Task: estimate the PET-OMat-S (machine-learned potential) result for monoclinic S₃SeZn₄ (Cm).
Answer: V/N 21 Å^3/atom

Q: What does LDA give for trigonal Ge₄SSe₆Te (P3m1)?
A: The V/N is 22 Å^3/atom.

Q: What does HSEsol give for triclinic Li₂S₃SeSnZn (P1)?
A: The V/N is 22 Å^3/atom.

Q: What does r²SCAN give for tetragonal Ag₂MgS₄Ti (I4̄)?
A: The V/N is 23 Å^3/atom.

Q: What does HSE06 give for tetragonal AgHfNb (P4/nmm)?
A: The V/N is 19 Å^3/atom.

Task: estimate the LDA result for A15 PdTi₃.
Answer: V/N 15 Å^3/atom

Q: What does PET-OMat-S (machine-learned potential) give for triclinic calcium pyrovanadate (P1̄) (+3% [010] uniaxial strain)?
A: The V/N is 14 Å^3/atom.

Q: What does HSE06 give for rhombohedral AlO₂V (R3̄m) (remark: doubtful: the cells may be in different spin or electronic states, so their differences needn't come from the stated change)?
A: The V/N is 10 Å^3/atom.

Task: estimate the HISS result for rhombohedral Ge₂SiSn₂ (R3m) (pressurized to 4 GPa).
Answer: V/N 25 Å^3/atom

Q: What does HSE06 give for orthorhombic barium peroxide (Cmcm) (remark: doubtful: it relaxed to a cell whose proportions differ from the given one's by over 8%)?
A: The V/N is 21 Å^3/atom.
As measured, BaO2 (I4/mmm) has a volume of 16.33 Å³/atom (diffraction).

Task: estimate the SevenNet-l3i5 (machine-learned potential) result for orthorhombic Mn₂Ni₃RuSc₂ (Fmmm).
Answer: V/N 14 Å^3/atom

Task: estimate the PET-OMat-S (machine-learned potential) result for Ba2ZrMnO6 (Fm-3m) (remark: not the ground state).
Answer: V/N 14 Å^3/atom

Q: What does rVV10 give for trigonal As₂Ge₂Te₅ (P3̄m1) (-2.25% [112̄0] uniaxial strain)?
A: The V/N is 29 Å^3/atom.

Task: estimate the AM05 result for tetragonal Al₄PdSi (P4/mmm).
Answer: V/N 17 Å^3/atom

Task: estimate the SevenNet-l3i5 (machine-learned potential) result for LiAgZnBr4 (I-4).
Answer: V/N 30 Å^3/atom

Q: What does BEEF-vdW give for rhombohedral C₂Y₃ (R3̄m)?
A: The V/N is 21 Å^3/atom.

Task: estimate the GGA-PBEsol result for Ti2Se (P63/mmc).
Answer: V/N 17 Å^3/atom
When Ti2Se (Pnnm) is measured, the volume is 16.46 Å³/atom (diffraction).

Task: estimate the r²SCAN result for TaVB4 (P6/mmm).
Answer: V/N 8 Å^3/atom

Q: What does MS2 give for KAlO2 (P-3m1)?
A: The V/N is 11 Å^3/atom.
In the lab, KAlO2 (Pbca) shows a volume of 14.35 Å³/atom (300 K, diffraction).

Q: What does HSE06+D3(BJ) give for monoclinic ClI₂ (C2)?
A: The V/N is 36 Å^3/atom.

Task: estimate the PBE0 result for monoclinic As₂CaO₈Pt (C2/m) ((001) plane strained biaxially by +2%).
Answer: V/N 13 Å^3/atom

Task: estimate the HSE06 result for wurtzite magnesium telluride (P6₃mc) (-3% [112̄0] uniaxial strain).
Answer: V/N 33 Å^3/atom
Measurements on unstrained MgTe (P63mc) find a volume of 33.00 Å³/atom (diffraction).

Q: What does GFN1-xTB (tight binding) give for trigonal Bi₄GeTe₇ (P3̄m1) ((0001) plane strained biaxially by -2%)?
A: The V/N is 29 Å^3/atom.

Q: What does HSE06 give for rhombohedral Cd₂S₂Te₃Zn₃ (R3m)?
A: The V/N is 28 Å^3/atom.